Simulation summary

Calculations on TaNbGa (space group Fmm2) with r²SCAN yield a V/N of 17.1 Å3/atom. Calculations on Bi₂Te₂S (space group C2/m) with HSE06+D3 yield a V/N of 31.5 Å3/atom. Measurements on Bi2Te2S (R-3m) find a volume of 32.29 Å³/atom (diffraction). Calculations on Sr₃CoC₃P₃ (space group P6₃/m) with SevenNet-l3i5 (machine-learned potential) yield a V/N of 24.0 Å3/atom. Calculations on Cd2SeTe (space group P4/nmm) with r²SCAN yield a V/N of 25.7 Å3/atom. With optB88-vdW, we obtain for W₃Si₅Ge (space group C2) a V/N of 14.1 Å3/atom. Calculations on Zr₅Ni₂ (space group C2/c) with SevenNet-0 (machine-learned potential) yield a V/N of 19.9 Å3/atom. Calculations on MnInSn (space group P4/mbm) with GGA-PBEsol yield a V/N of 19.2 Å3/atom. Calculations on CaSc₂Zn₉ (space group C2/m) with r²SCAN yield a V/N of 16.7 Å3/atom. Calculations on BaHfAs₂O₈ (space group C2/m) with HSE06 yield a V/N of 16.1 Å3/atom. Calculations on As (space group P-3m1) with r2SCAN+D3(BJ) yield a V/N of 25.1 Å3/atom. Experimentally, As (R-3m) has a volume of 21.52 Å³/atom (299 K, diffraction). With GGA-PBEsol, we obtain for rock-salt gallium arsenide (space group Fm3̄m) a V/N of 18.7 Å3/atom. When GaAs (F-43m) is measured, the volume is 22.59 Å³/atom (diffraction). Calculations on K4I3Cl (space group Pm-3m) with AM05 yield a V/N of 42.8 Å3/atom. With HSE06, we obtain for Y2ZnSi (space group C2/m) a V/N of 21.9 Å3/atom. Calculations on La2Au2CuPt3 (space group Cm) with PET-MAD-S 1.6 (machine-learned potential) yield a V/N of 20.5 Å3/atom. Calculations on Al₄Se₃STe₂ (space group Cm) with B1WC yield a V/N of 27.0 Å3/atom. With GGA-PBEsol, we obtain for Ag3CuAl2 (space group P4mm) a V/N of 15.2 Å3/atom. Calculations on CaLaAgTe₃ (space group P2₁/m) with PET-OMat-S+D3(BJ) (machine-learned potential) yield a V/N of 30.1 Å3/atom. With MACE-MPA-0 (machine-learned potential), we obtain for LaPd4In2 (space group I4/mmm) a V/N of 19.9 Å3/atom. With PET-OMat-S (machine-learned potential), we obtain for Sc₂AgZn (space group Pmma) a V/N of 19.6 Å3/atom. With PET-OMAD-S (machine-learned potential), we obtain for Ti₂Nb₂In (space group C2/m) a V/N of 17.9 Å3/atom. With HSE06, we obtain for Sr₂SnSbP (space group Cm) a V/N of 31.2 Å3/atom. Calculations on Cd4SeSPo2 (space group I-4) with PET-MAD-S 1.6 (machine-learned potential) yield a V/N of 32.1 Å3/atom. Calculations on Pd3Au3Ag (space group P63/m) with r²SCAN yield a V/N of 16.4 Å3/atom. Calculations on Rb2NaIrBr6 (space group P-3m1) with PET-OMAD-S (machine-learned potential) yield a V/N of 32.9 Å3/atom.